With SCAN, we obtain for cristobalite-like BPO4 a cell volume per atom of 10.4 Å³/atom. In experiments on BPO4 (I-4), the volume is 10.38 Å³/atom (diffraction).

Calculations on GdFe3(BO3)4 (R32) with rVV10 yield a heat of formation of -2.25 eV/atom.

With GGA-PBE, we obtain for GdCd4O(BO3)3 (Cm) a cell volume per atom of 12.4 Å³/atom. In experiments on it, the volume is 12.04 Å³/atom (293 K, diffraction).

With GGA-PBE, we obtain for demicheleite-(Cl) (BiSCl) (remark: it relaxed far from the starting structure) a cell volume per atom of 30.1 Å³/atom. In the lab, BiSCl (Pnma) shows a volume of 25.33 Å³/atom (diffraction).